Computed values

DFT-HSE06 gives a neutral vacant Mg site in Mg₆NiO₈ [Fm3̄m] (30-atom cell) a calculated widest DOS gap near the Fermi level EF of 1.779 eV, a calculated highest occupied to lowest unoccupied eigenvalue gap of 0.217 eV, a total spin moment per cell of 2 Bohr magnetons and a maximum atom-resolved spin moment of 0.430 Bohr magnetons. DFT-HSE06 gives In substituting for Cd (site 1 of 5) in Cd5ZnSe6 [P1] (1 in 10) a calculated widest DOS gap near the Fermi level EF of 1.209 eV and a calculated highest occupied to lowest unoccupied eigenvalue gap of 0.000 eV. DFT-HSE06 predicts that a neutral Li-on-Ca antisite defect in LiCaAs [P4/nmm] (24-atom cell) has a calculated widest DOS gap near the Fermi level EF of 1.813 eV and a calculated highest occupied to lowest unoccupied eigenvalue gap of 0.000 eV. DFT-HSE06 gives a neutral S-on-Te antisite defect (site 2 of 2) in ordered CdS₀.₃₇₅Se₀.₃₇₅Te₀.₂₅ [Pm] (32-atom cell) a calculated widest DOS gap near the Fermi level EF of 1.409 eV and a calculated highest occupied to lowest unoccupied eigenvalue gap of 1.409 eV. DFT-HSE06 gives InZnBr₃ [P1] a calculated widest DOS gap near the Fermi level EF of 3.443 eV and a calculated highest occupied to lowest unoccupied eigenvalue gap of 3.443 eV. r2SCAN+SOC predicts that P substituting for As in a sheet of SnAs (1 in 18) has a calculated widest DOS gap near the Fermi level EF of 1.419 eV and a calculated highest occupied to lowest unoccupied eigenvalue gap of 1.419 eV. PBEsol+D3 predicts that a Ge dopant on an Al site in CuAlTe₂ [I4̄2d] (1 in 8) has a calculated widest DOS gap near the Fermi level EF of 0.413 eV and a calculated highest occupied to lowest unoccupied eigenvalue gap of 0.000 eV. In the lab, undoped CuAlTe2 (I-42d) shows a band gap of 2.06 eV. DFT (LDA) gives a neutral Te-on-Zn antisite (next to 2 Se and 2 Te) in Zn4SSeTe2 [Pmm2] (32-atom cell) (remark: doubtful: the moment doesn't fit the electron count, so bands are partly filled on this k-mesh) a calculated widest DOS gap near the Fermi level EF of 0.454 eV and a calculated highest occupied to lowest unoccupied eigenvalue gap of 0.000 eV. DFT-HSE06 predicts that Mg₂Pb₅S₇ [C2/m] has a calculated widest DOS gap near the Fermi level EF of 0.591 eV and a calculated highest occupied to lowest unoccupied eigenvalue gap of 0.591 eV. DFT-r2SCAN gives an As dopant on a Se site in ordered BeSe₀.₂₅Te₀.₇₅ [P4̄m2] (1 in 8) a calculated widest DOS gap near the Fermi level EF of 2.267 eV and a calculated highest occupied to lowest unoccupied eigenvalue gap of 0.000 eV. DFT-HSE06 gives Zr₃Ni₄Bi₂Sb₂ [Fmm2] a calculated widest DOS gap near the Fermi level EF of 0.606 eV and a calculated highest occupied to lowest unoccupied eigenvalue gap of 0.606 eV. DFT (LDA) predicts that a H dopant on an O site (site 2 of 3) in Ag₆Mo₂O₇F₃Cl [P3m1] (1 in 14) has a calculated widest DOS gap near the Fermi level EF of 1.286 eV and a calculated highest occupied to lowest unoccupied eigenvalue gap of 0.087 eV. optB86b-vdW predicts that a S dopant on an I site in H₄NI phase III (1 in 8) has a calculated widest DOS gap near the Fermi level EF of 2.557 eV and a calculated highest occupied to lowest unoccupied eigenvalue gap of 0.783 eV. r2SCAN0 gives a Pt dopant on a Si site in Zn₂SiO₄-II (1 in 4) a calculated widest DOS gap near the Fermi level EF of 3.438 eV, a calculated highest occupied to lowest unoccupied eigenvalue gap of 3.438 eV, a total spin moment per cell of 2 Bohr magnetons and a maximum atom-resolved spin moment of 0.987 Bohr magnetons. Experiment gives undoped Zn2SiO4 (willemite, R-3) a band gap of 5.4 eV. r2SCANh predicts that a Sn dopant on a Ge site in InGeO₃ [P3̄1m] (1 in 6) has a calculated widest DOS gap near the Fermi level EF of 2.476 eV and a calculated highest occupied to lowest unoccupied eigenvalue gap of 2.476 eV. DFT-HSE06 gives InBr₂ [Pnna] a calculated widest DOS gap near the Fermi level EF of 3.141 eV and a calculated highest occupied to lowest unoccupied eigenvalue gap of 3.141 eV. r2SCAN+D4 gives a neutral Ra vacancy in RaSr2F6 [I4/mmm] (36-atom cell) a calculated widest DOS gap near the Fermi level EF of 6.834 eV and a calculated highest occupied to lowest unoccupied eigenvalue gap of 0.000 eV. N12-SX predicts that a Zn dopant on a Hg site (site 1 of 2) in LiHg₂AlSe₄ [I4̄] (1 in 10) has a calculated widest DOS gap near the Fermi level EF of 2.004 eV and a calculated highest occupied to lowest unoccupied eigenvalue gap of 2.004 eV. r2SCAN+rVV10 predicts that a Co dopant on an Ag site in AgAlS₂ [P3m1] (25% Co) has a calculated widest DOS gap near the Fermi level EF of 0.885 eV and a calculated highest occupied to lowest unoccupied eigenvalue gap of 0.885 eV. Experiment gives undoped AgAlS2 (chalcopyrite, I-42d) a band gap of 3.13 eV. DFT-HSE06 gives a Ti dopant on an In site (4-fold site) in brownmillerite Ba₂In₂O₅ (1 in 8) a calculated widest DOS gap near the Fermi level EF of 1.965 eV and a calculated highest occupied to lowest unoccupied eigenvalue gap of 0.000 eV. Experiment gives Ba2In2O5 (Ima2) an optical gap of 2.94 eV (at an unstated temperature, by diffuse reflectance spectroscopy, on a polycrystal). AM05 gives a Pb dopant on a Tl site in TlTaF₆ [R3̄] (1 in 4) a calculated widest DOS gap near the Fermi level EF of 4.539 eV and a calculated highest occupied to lowest unoccupied eigenvalue gap of 0.000 eV. N12-SX predicts that a H dopant on an O site (next to 1 Ti) in Ba₃ZrTi₂O₉ [Amm2] (1 in 18) (remark: doubtful: a hybrid seldom loses a moment, so this one has probably kept a false state from its start) has a calculated widest DOS gap near the Fermi level EF of 3.267 eV, a calculated highest occupied to lowest unoccupied eigenvalue gap of 0.000 eV, a total spin moment per cell of 0.000 Bohr magnetons and a maximum atom-resolved spin moment of 0.071 Bohr magnetons. DFT-HSE06 predicts that a neutral Zn self-interstitial in ordered Cd₀.₁₂₅Zn₀.₈₇₅S₀.₇₅Te₀.₂₅ [P3m1] (48-atom cell) has a calculated widest DOS gap near the Fermi level EF of 0.901 eV and a calculated highest occupied to lowest unoccupied eigenvalue gap of 0.901 eV. DFT-HSE06 predicts that a neutral Hf-on-Ti antisite defect (site 1 of 2) in HfTi₂GeO₈ [Pm] (24-atom cell) has a calculated widest DOS gap near the Fermi level EF of 4.880 eV and a calculated highest occupied to lowest unoccupied eigenvalue gap of 4.880 eV. HISS predicts that wolframite InTaO4 [P2/c] has a calculated widest DOS gap near the Fermi level EF of 6.321 eV and a calculated highest occupied to lowest unoccupied eigenvalue gap of 6.321 eV. DFT-HSE06 predicts that a neutral As-on-P antisite defect in ordered InP₀.₂₅As₀.₅Sb₀.₂₅ [P4̄2m] (32-atom cell) has a calculated widest DOS gap near the Fermi level EF of 0.281 eV and a calculated highest occupied to lowest unoccupied eigenvalue gap of 0.281 eV. DFT-HSE06 gives ordered ZnS₀.₃₇₅Se₀.₂₅Te₀.₃₇₅ [Pm] a calculated widest DOS gap near the Fermi level EF of 1.873 eV and a calculated highest occupied to lowest unoccupied eigenvalue gap of 1.873 eV. optB88-vdW predicts that a Ti dopant on a Ga site in wurtz-stannite AgCd₂GaS₄ (1 in 4) (remark: doubtful) has a calculated widest DOS gap near the Fermi level EF of 1.498 eV. When undoped AgCd2GaS4 (orthorhombic, Pmn21) is measured, the optical gap is 2.15 eV (300 K). TPSS gives YSc₂In₃N₆ [Cm] a calculated widest DOS gap near the Fermi level EF of 1.058 eV and a calculated highest occupied to lowest unoccupied eigenvalue gap of 1.058 eV. DFT-HSE06 predicts that a neutral vacant Ti site in MgTiO₃ [P1̄] (30-atom cell) has a calculated widest DOS gap near the Fermi level EF of 2.537 eV, a calculated highest occupied to lowest unoccupied eigenvalue gap of 0.881 eV, a total spin moment per cell of 4 Bohr magnetons and a maximum atom-resolved spin moment of 1.286 Bohr magnetons. In the lab, undoped MgTiO3 (geikielite, R-3) shows a band gap of 3.7 eV. B1WC gives a Hg dopant on a Cd site in Sr₂CdO₃ [Imm2] (1 in 5) a calculated widest DOS gap near the Fermi level EF of 2.513 eV and a calculated highest occupied to lowest unoccupied eigenvalue gap of 2.513 eV. mBJ gives Hg substituting for Ag in alpha-AgGaO2 [R-3m] (25% Hg) a calculated widest DOS gap near the Fermi level EF of 0.714 eV and a calculated highest occupied to lowest unoccupied eigenvalue gap of 0.000 eV. Experiment gives undoped AgGaO2 (α, delafossite, R-3m) a band gap of 2.38 eV.